Q: What does HSE06+D3 give for ZrAs2O6F2 [P-3m1] (on the lattice of ZrP2O6F2) (remark: without LO-TO splitting)?
A: The top zone-centre optical mode is 1114 cm^-1.

Q: What does HSE06 hybrid DFT give for YSeF [Pnma]?
A: The calculated bandgap energy is 3.4 eV.

Q: What does HISS give for VN2S6 [R3] (+1.5% biaxial strain in the (0001) plane)?
A: The calculated bandgap energy is 0.0 eV.

Task: estimate the r2SCAN meta-GGA result for Au3TlTiS4 [P-43m].
Answer: mean clamped-ion dielectric constant 7.832, orientationally averaged refractive index in the long-wavelength limit 2.799 and extraordinary minus ordinary refractive index 0.000

Task: estimate the r2SCAN meta-GGA result for RbAlTe2 [C2/c].
Answer: volume per atom 39 Å³/atom

Task: estimate the PET-OMAD-S (machine-learned potential) result for β-TaNO [P21/c].
Answer: volume per atom 11 Å³/atom
In experiments on it, the volume is 10.66 Å³/atom (diffraction).

Q: What does r2SCAN meta-GGA give for Sc3SeS2 [Cmcm]?
A: The volume per atom is 19 Å³/atom.

Q: What does DFT (PBEsol) give for LiCu3 [Pmm2] (in the unit cell of PdCu3)?
A: The electron-phonon coupling strength λ is 0.252 and the electron mean free path λ (300 K) is 17.66 nm.

Q: What does DFT (PBEsol) give for NiAl4Ga [P4/mmm]?
A: The compression modulus is 95 GPa.

Q: What does MACE-MPA-0 (machine-learned potential) give for In2Al4Sb3As3 [P3m1]?
A: The volume per atom is 28 Å³/atom.

Task: estimate the r2SCAN meta-GGA result for CuAu-ordered CuInS2 [P-4m2] (+3% biaxial strain in (100), no Poisson relaxation).
Answer: average distance from each atom to its closest neighbor 2.404 Å, minimum first-shell distance around S 2.359 Å and largest S–ligand distance in the first coordination shell 2.537 Å

Task: estimate the DFT (PBEsol) result for ordered Mg0.2Cd0.8S [I-4m2].
Answer: frequency of the lowest Γ-point optical mode (negative values denote imaginary frequencies) 42.20 cm^-1, mean clamped-ion dielectric constant 5.807 and orientationally averaged refractive index in the long-wavelength limit 2.410